Computed values

formula & symmetry & system & method & remark & result & experimental value \\
\hline
tetragonal Cl$_5$Cs$_2$Tl & I4mm, tetragonal & - & AM05 & - & calculated E$_g$^dir 2.527 eV & - \\
tetragonal CoPTa$_4$ & I422, tetragonal & - & hybrid DFT (HSE06) & - & electronic density of states near the Fermi level (within about 0.2 eV) 0.223 states/eV per atom & - \\
tetragonal K$_2$NaO$_4$Sb & I-4, tetragonal & - & DFT (r2SCAN) & - & volume per atom 18.1 Å³/atom & - \\
trigonal HfS$_6$TiZr & P312, trigonal & - & PET-OMat-S (machine-learned potential) & doubtful: it includes the strain energy of another functional's geometry & heat of formation -1.46 eV per atom & - \\
tetragonal GeP$_4$SiZn$_2$ & I-42m, tetragonal & - & r2SCAN+SOC & - & calculated bandgap 0.69 eV & - \\
monoclinic CaF$_6$Zr & C2/m, monoclinic & - & DSH & - & calculated bandgap 14.05 eV & - \\
trigonal Al$_5$InSb$_6$ & P3m1, trigonal & with the lattice vectors of InGa$_5$Sb$_6$ & DFT-PBEsol & - & calculated bandgap 0.61 eV & - \\
MoPt3 & P63/mmc & - & DFT (r2SCAN) & - & frequency of the lowest Γ-point optical mode (negative values denote imaginary frequencies) 70.97 cm-1 & - \\
BaZnOS & P63mc & - & hybrid DFT (HSE06) & - & calculated bandgap 3.63 eV & BaZnOS (Cmcm): band gap 3.9 eV (powder, diffuse reflectance) \\
monoclinic CGe$_3$O$_8$ & C2, monoclinic & - & MS-PBEl & doubtful: it includes the strain energy of another functional's geometry & heat of formation -1.38 eV per atom & - \\
NbIr4 & I4/m & - & PBEsol+DMFT & - & largest persistent d-electron local moment in the paramagnet 0.058 μB; largest instantaneous d-shell magnetic moment 1.693 μB; quasi-particle mass in units of the bare band mass 1.017 & - \\
rhombohedral AlGa$_3$NP$_3$ & R3m, rhombohedral & - & DFT (r2SCAN) & - & frequency of the lowest Γ-point optical mode (negative values denote imaginary frequencies) 71.27 cm-1 & - \\
tetragonal LiPd$_2$V & P4/mmm, tetragonal & - & DFT (r2SCAN) & - & electronic density of states near the Fermi level (within about 0.2 eV) 0.792 states/eV per atom; mean Fermi velocity ⟨v$_F$⟩ 3.776 10⁵ m/s; unscreened plasma energy averaged over polarisation directions 5.323 eV; Drude plasma frequency for light polarized in the basal plane 5.373 eV; bare c-axis plasma frequency ω$_p$,c 5.221 eV; ρ × λ (directional average) 7.774 10⁻¹⁶ Ω m² & - \\
double perovskite Ba$_2$HoO$_6$Sb & - & (001) plane strained biaxially by -4.5% & DFT-PBEsol & not the ground state & magnetic moment per atom 0.40 μ_B/atom & - \\
Ba2SrH3O3Br3 & R3 & - & SevenNet-l3i5 (machine-learned potential) & - & volume per atom 22.1 Å³/atom & - \\
VTeSe & P2/m & - & rVV10 & - & magnetic moment per atom 0.27 μ_B/atom & - \\